Computed values

Ba2PtNiSb2 (P-6m2) was studied in DFT (LDA), where its D(E) averaged from about 0.2 eV below to about 0.2 eV above E_F equals 1.003 states/eV per atom and its highest spin magnetic moment among all atomic sites equals 0.000 Bohr magnetons. La2Pt8NiPd (P6/mmm) was studied in DFT-r2SCAN, where its D(E) averaged from about 0.4 eV below to about 0.4 eV above E_F equals 0.682 states/eV per atom and its energy relative to the P-6m2 ordering equals -17.81 meV/atom. Within HSE06+D3(BJ), C14H10N4S4 (P-1) (at 1 GPa) is found to have a D(E) averaged from about 0.4 eV below to about 0.4 eV above E_F of 0.106 states/eV per atom. AgCuAu2Sn2 (Immm) (+2% uniaxial strain along [100], other dimensions held) was studied in AM05, where its computed bandgap equals 0.00 eV. CeNi3B2 (P6/mmm) was studied in PBEsol+SOC, where its computed bandgap equals 0.00 eV. In experiments on TiPd3 (P63/mmc), the formation enthalpy is -260 kJ/mol, or -0.674 eV per atom. Within DFT (LDA), TiPd3 (Pmmn) (remark: doubtful: it includes the strain energy of another functional's geometry) is found to have a formation energy of -0.65 eV per atom. YScCu2O4 (P-3m1) was studied in DFT-PBEsol, where its effective mass of electrons equals 0.90 m_e. CrCo2 (Cmcm) was studied in optB86b-vdW, where its D(E) averaged from about 0.2 eV below to about 0.2 eV above E_F equals 1.147 states/eV per atom. Within DFT-r2SCAN, CdSb2 (P-3m1) is found to have a D(E) averaged from about 0.2 eV below to about 0.2 eV above E_F of 0.399 states/eV per atom and a Fermi velocity averaged over the Fermi surface of 8.670 10⁵ m/s. SiBiTe3 (R-3) was studied in rev-vdW-DF2, where its formation energy equals -0.16 eV per atom. Mo3Ru2 (R-3m) was studied in DFT-HSE06, where its D(E) averaged from about 0.2 eV below to about 0.2 eV above E_F equals 0.633 states/eV per atom. Sr4Sn3O10 (I4/mmm) was studied in DFT-HSE06, where its computed lowest direct band-gap energy E_dir equals 4.130 eV. Within DFT-HSE06, Ca2AuCu4As3 (P-4m2) (+1.2% biaxial strain in the (001) plane) is found to have a D(E) averaged from about 0.2 eV below to about 0.2 eV above E_F of 0.185 states/eV per atom. Mn4OsGa (C2/m) was studied in PET-OMat-S (machine-learned potential) (remark: without LO-TO splitting), where its highest Γ-point phonon frequency equals 258 1/cm. Within DFT-HSE06, Li3LaAs2 (P-3m1) is found to have a formation energy of -1.17 eV per atom. Ba2Cu2Cd2S5 (C2/m) was studied in PBEsol+D3(BJ), where its formation energy equals -1.24 eV per atom. As measured, BiSbSe2Te (phase not stated) has a band gap of 0.3 eV (single crystal, approximate, bulk gap of topological insulator). Within HSE06+D3(BJ), BiSbSe2Te (P3m1) is found to have a computed bandgap of 0.70 eV. CuC2N3 (Cmcm) was studied in PBEsol+D3, where its atomic volume equals 12.2 A^3/atom. Within BLYP+D3(BJ), CsB3S5 (P1) (remark: doubtful) is found to have a reciprocal of the direction-averaged inverse hole effective mass of 2.191 m_e. As measured, SiC (phase not stated) at ambient pressure has a hole mass of 1 m_e. 21R-SiC (at 2 GPa) was studied in revTPSS, where its reciprocal of the direction-averaged inverse hole effective mass equals 0.623 m_e. Within DFT-PBEsol, NaCl-type HgTe (at 3 GPa) is found to have a D(E) averaged from about 0.2 eV below to about 0.2 eV above E_F of 0.524 states/eV per atom and a Fermi velocity averaged over the Fermi surface of 9.429 10⁵ m/s. ordered Ga0.75Al0.25N (Cm) was studied in DFT-PBEsol, where its formation energy equals -0.85 eV per atom. Within AM05, MoRu2Ni (P4/mmm) is found to have an atomic volume of 12.9 A^3/atom. Cu3AgZn2Si2Te8 (C2) (-0.5% biaxial strain in the (010) plane) was studied in DFT-r2SCAN, where its median of the optical transition energies equals 3.788 eV, its total energy per atom referenced to zero strain equals 0.306 meV/atom and its average in-plane normal stress (+ tensile, − compressive) equals -0.332 GPa. C15 UAl2 (+3% uniaxial strain along [001], other dimensions held) was studied in PBEsol+SOC, where its net spin moment equals 0.70 μ_B/atom. Within rev-vdW-DF2, ordered GaCl0.5Br2.5 (Pm) is found to have a formation energy of -0.99 eV per atom. ordered Sn0.8Ge0.2Te (R-3m) was studied in r2SCAN0, where its atomic volume equals 30.8 A^3/atom. TaNb3S8 (Imm2) (at 4.5 GPa) was studied in SCAN+rVV10, where its computed bandgap equals 0.00 eV. Within DFT-r2SCAN, ZrNb2MoGe4 (R-3m) is found to have a formation energy of -0.16 eV per atom. Within TASK, ZnPd3 (P63/mmc) (on the lattice of MnPd3) is found to have a D(E) averaged from about 0.2 eV below to about 0.2 eV above E_F of 0.908 states/eV per atom. Xe (Fm-3m) was studied in HSE06+D3 (remark: doubtful: two programs disagree under rVV10), where its atomic volume equals 72.0 A^3/atom. V11Ni (Immm) was studied in r2SCAN+rVV10 (remark: doubtful: the average over energy may be far from the value at the Fermi level itself, and can even change the other way), where its D(E) averaged from about 0.4 eV below to about 0.4 eV above E_F equals 1.179 states/eV per atom.